| Formula | Symmetry | Theory | Mean atomic volume [A^3/atom] | expt. |
|---|---|---|---|---|
| ordered Zr0.5Ti0.5Se2 | P-4m2, No. 115 | DFT (PBEsol) | 22 | Zr0.5Ti0.5Se2 (P2/m): volume 23.13 Å³/atom (diffraction) |